With LDA, we obtain for MoCu (P4/mmm, No. 123) (remark: doubtful: it includes the strain energy of another functional's geometry) an energy of formation of 0.22 eV per atom.
Calculations on zinc-blende ZnSe (-2% biaxial strain parallel to (111)) with PBEsol on HSE06 bands with spin–orbit coupling yield an electron mobility at 300 K (mean over directions) of 831.6 cm²/(V s), an electron mobility at 300 K (in the strained plane, on average) of 808.9 cm²/(V s), an electron mobility at 300 K (normal to the strained plane) of 877.0 cm²/(V s), a hole mobility at 300 K (mean over directions) of 123.9 cm²/(V s), a hole mobility at 300 K (in the strained plane, on average) of 158.5 cm²/(V s) and a hole mobility at 300 K (normal to the strained plane) of 54.65 cm²/(V s). As measured, ZnSe (F-43m) has a hole mobility of 28 cm²/(V s) (300 K, undoped). As measured, unstrained ZnSe (sphalerite, F-43m) has an electron mobility of 540 cm²/(V s) (298 K).
With PBEsol, we obtain for cubic K2SiF6 (Fm-3m) a volume of 14.6 Å³ per atom. When K2SiF6 (Fm-3m) is measured, the volume is 14.99 Å³/atom (diffraction).
With PBE, we obtain for NiAl3 (P-6m2) a density of states within about 0.2 eV of the Fermi level of 0.417 states/eV per atom.
Calculations on CaTl$_{3}$ (Pm$\bar{3}$m, No. 221) with PBEsol yield a density of states within about 0.2 eV of the Fermi level of 0.548 states/eV per atom, a mean Fermi velocity of 8.945 10⁵ m/s, a shear modulus (Hill average) of 15.76 GPa, a Young's modulus (Hill average) of 41.69 GPa, an elastic constant C11 of 52.91 GPa and an elastic constant C12 of 32.25 GPa.
Calculations on GaAl$_{2}$P$_{2}$As (P3m1, No. 156) (+1% biaxial strain parallel to (0001)) with PBEsol (remark: without LO-TO splitting) yield a top optical phonon of 429 cm⁻¹.
With HSE06@PBE, we obtain for hexagonal lanthanum oxysulfide (P$\bar{3}$m1, No. 164) (+1.6% biaxial strain parallel to (0001)) a calculated band gap of 4.45 eV.
With PBE+D3(BJ), we obtain for cubic zinc telluride a calculated band gap of 1.28 eV. Measurements on ZnTe (F-43m) find a band gap of 2.26 eV (bulk).
With PET-OMAD-S (machine-learned potential), we obtain for W$_{2}$IrPt (Pmm2, No. 25) a shear modulus (Hill average) of 158.0 GPa, a Young's modulus (Hill average) of 408.3 GPa, a Poisson's ratio (Hill average) of 0.292, a longitudinal speed of sound in a polycrystal of 5.053 km/s, a transverse speed of sound in a polycrystal of 2.739 km/s and an elastic Debye temperature of 369.9 K.
With PBEsol, we obtain for rhombohedral BaTiO3 (R3m) (+3% uniaxial strain along [0001]) a mean transverse strain of -0.321 %.
With LDA, we obtain for elpasolite Cs$_{2}$NaYBr$_{6}$ a volume of 33.1 Å³ per atom. When it is measured, the volume is 36.12 Å³/atom (diffraction).
With PET-OMat-S (machine-learned potential), we obtain for NbCoSn (F-43m) a mean lattice thermal conductivity at 300 K of 16.52 W/(m K) and a mean lattice thermal conductivity at 300 K with a single isotope of each element of 16.90 W/(m K). In the lab, it shows a thermal conductivity of 10.8 W/(m K) (polycrystal, 95% dense, 295 K, less the electrons' part, laser flash).
Calculations on Ti3NbC4 (Pm-3m) with PET-OMAD-S (machine-learned potential) yield a transverse speed of sound in a polycrystal of 5.314 km/s and an elastic Debye temperature of 808.4 K.
With PBEsol, we obtain for cubic zinc sulfide (-1.2% biaxial strain parallel to (001)) (remark: without LO-TO splitting) a top optical phonon of 288 cm⁻¹. Measurements on unstrained ZnS (F-43m) find a highest zone-centre phonon of 277 cm⁻¹ (Raman scattering at room temperature).
With PBEsol, we obtain for Ag$_{2}$CuIn (I$\bar{4}$m2, No. 119) (lattice fixed to that of Ag$_{2}$CuAl) a calculated band gap of 0.00 eV.
With PBEsol, we obtain for GaBP2 (P-4m2) (-1.5% biaxial strain in the (001) plane) a strain normal to the (001) plane of 0.976 %.
With MACE-MPA-0 (machine-learned potential), we obtain for NaAg$_{2}$ (Fd$\bar{3}$m, No. 227) (+1% biaxial strain parallel to (001)) a volume of 22.2 Å³ per atom. In experiments on unstrained NaAg2 (Fd-3m), the volume is 20.72 Å³/atom (diffraction).
With PBE, we obtain for CuPt-ordered In2PAs (R3m) a calculated band gap of 0.00 eV.
With PBEsol, we obtain for rock-salt sodium fluoride (uniaxial [110] strain of -2%) a lowest optical phonon at the zone centre (negative if imaginary) of 240.8 cm⁻¹.
Calculations on 3R-copper aluminum oxide with SevenNet-l3i5 (machine-learned potential) yield an elastic constant C44 of 33.54 GPa, a Poisson's ratio (Hill average) of 0.315, a longitudinal speed of sound in a polycrystal of 7.340 km/s, a transverse speed of sound in a polycrystal of 3.812 km/s and an elastic Debye temperature of 585.2 K.
With PBE, we obtain for SrPb (P4/mmm, No. 123) a volume of 35.9 Å³ per atom. Measurements on SrPb (Cmcm) find a volume of 35.66 Å³/atom (diffraction).
Calculations on tetragonal lead titanate (P4mm, No. 99) (+1% biaxial strain parallel to (001)) with PBEsol on HSE06 bands with spin–orbit coupling yield a hole mobility at 300 K (mean over directions) of 82.28 cm²/(V s), a hole mobility at 300 K (in the strained plane, on average) of 102.7 cm²/(V s) and a hole mobility at 300 K (normal to the strained plane) of 41.40 cm²/(V s).
With LDA, we obtain for CuAu-ordered InGaSb$_{2}$ an energy of mixing from GaSb and InSb in the F-43m structure of 14.18 meV/atom.
Calculations on Hf (hafnium) (P6/mmm, No. 191) with AM05 yield a density of states within about 0.2 eV of the Fermi level of 0.810 states/eV per atom, a mean Fermi velocity of 3.665 10⁵ m/s, a shear modulus (Hill average) of 65.87 GPa, a Young's modulus (Hill average) of 166.0 GPa, an elastic constant C11 of 211.6 GPa and an elastic constant C12 of 80.20 GPa. Experiment gives Hf (P63/mmc) a shear modulus of 55.8 GPa (polycrystal, 293 K). Experiment gives Hf (hexagonal, P63/mmc) a Young's modulus of 138 GPa (298 K).